Calculated properties

Bi12TiO20 (space group I23) by optB88-vdW => cell volume per atom 16.3 A^3/atom; vs measured: volume 16.09 Å³/atom (293 K, diffraction)
cubic BaSnO3 (space group Pm-3m) by LAK => cell volume per atom 14.5 A^3/atom; vs measured: volume 13.87 Å³/atom (diffraction)
EuCd2P2 (space group P-3m1) by rVV10 => calculated Eg 0.00 eV; vs measured: band gap 1.23 eV (4 K, infrared transmission edge)
C15 TaV2 (space group Fd-3m) by revTPSS => lattice parameter a 7.066 Å; vs measured: a = 7.16 Å (MgCu2 type, neutron diffraction)
RbClO3 (space group R3m) by optB88-vdW => cell volume per atom 17.0 A^3/atom; vs measured: volume 17.51 Å³/atom (diffraction)
Re2Al (space group I4/mmm) by PBE => lattice parameter a 2.999 Å, length of lattice vector c 9.646 Å; vs measured: a = 2.98, c = 9.58 Å (powder)
BGO (bismuth germanate) by r2SCAN0 => isotropic shear modulus 47.9 GPa, polycrystalline elastic modulus E 112 GPa, Poisson's ratio (polycrystalline average) 0.174, c11 123 GPa, c12 24.7 GPa, c13 24.7 GPa; vs measured: C11 115.8 GPa (single crystal, 298 K), C12 27 GPa (single crystal, 298 K)
CsPbI2Br (space group Pnma) by HSE06+D3 => ΔHf -1.22 eV/atom
NaI (space group Fm-3m) by r2SCAN => high-frequency dielectric constant 3.16; vs measured: electronic permittivity 2.93
K2Te (potassium telluride) (space group Fm-3m) by HSEsol => cell volume per atom 44.2 A^3/atom; vs measured: volume 45.15 Å³/atom (diffraction)
zero-dimensional perovskite Cs4PbBr6 (space group R-3c), on the r2SCAN+rVV10 structure by PBE0 => calculated smallest direct band-gap energy Eg,dir 5.42 eV; vs measured: optical gap 3.9 eV (Pb2+ A-band transition energy)
EuPO4 (space group P21/c) by optB86b-vdW => cell volume per atom 12.0 A^3/atom; vs measured: volume 11.73 Å³/atom (diffraction)
IrGe (space group Pnma) by PBEsol => cell volume per atom 15.4 A^3/atom; vs measured: volume 15.37 Å³/atom (diffraction)
hcp holmium by HSE06 => lattice parameter a 3.599 Å, length of lattice vector c 5.773 Å; vs measured: a = 3.576, c = 5.617 Å (hcp, 293 K)
In4Te3 (tetraindium tritelluride) (space group Pnnm), on the r2SCAN+rVV10 structure by HSE06 => calculated Eg 0.48 eV; vs measured: band gap 0.48 eV (In4Se3 type, orthorhombic, direct)
Zr2Co (space group I4/mcm) by HSEsol => cell volume per atom 18.6 A^3/atom; vs measured: volume 18.62 Å³/atom (diffraction)
chalcopyrite copper gallium sulfide by revPBE (remark: the highest of several in any direction) => LO(Γ) frequency 357 1/cm
LuIr2 (space group Fd-3m) by vdW-DF3-opt2 => cell volume per atom 17.4 A^3/atom; vs measured: volume 17.25 Å³/atom (diffraction)
CdSiP2 (space group I-42d) by revTPSS => longitudinal velocity of sound 5.67 km s⁻¹, transverse acoustic velocity 3.04 km s⁻¹, Debye temperature TD 363 K; vs measured: Debye temperature 282 K (chalcopyrite)
alunite (KAl3(SO4)2(OH)6) by PBE0 => Debye temperature TD 636 K
monazite-type strontium selenate by PBE0 => cell volume per atom 14.8 A^3/atom; vs measured: volume 14.52 Å³/atom (diffraction)
demicheleite-(Cl) (bismuth sulfochloride) (space group Pnma) by r2SCAN0 => calculated smallest direct band-gap energy Eg,dir 3.75 eV; vs measured: band gap 1.89 eV (SbSI type)
scheelite-type lithium gadolinium fluoride by BLYP => lattice parameter a 5.315 Å, length of lattice vector c 11.150 Å
BiTeI (bismuth telluroiodide) (space group P3m1) by HSEsol => static εr 26.3
pyrite-type NiS2 (space group Pa-3) by PBEsol => Ni spin magnetic moment ms 0.13 μB; vs measured: ordered moment 1.17 μB (for Ni)
312 MAX phase Ti3GeC2 by HSEsol => ΔHf -1.02 eV/atom
MgBr2 (magnesium bromide) (space group P-3m1) by BEEF-vdW => ΔHf -1.54 eV/atom; vs measured: formation enthalpy -524.3 kJ/mol (hexagonal, 298 K)
monoclinic lanthanum vanadate by HSE06+D3 => lattice parameter a 6.655 Å, lattice parameter b 7.212 Å, length of lattice vector c 8.313 Å, β 125.77 deg; vs measured: b = 7.276, c = 6.724 Å (monoclinic monazite, 300 K, P21/n setting, powder XRD, on the paper's own axes)
monoclinic lanthanum phosphate by BEEF-vdW => incompressibility 99 GPa; vs measured: bulk modulus 125 GPa (single crystal, high-pressure single-crystal X-ray diffraction)
La2Zr2O7 (lanthanum zirconate) (space group Fd-3m) by PBE0 => calculated smallest direct band-gap energy Eg,dir 6.40 eV
Pt2B (space group P63/mmc) by r2SCAN => crystal cohesive energy 6.04 eV/atom
NbBr5 (space group P-1) by MS2 => ΔHf -0.88 eV/atom; vs measured: NbBr5 (phase not stated): formation enthalpy -133 kcal/mol (298 K)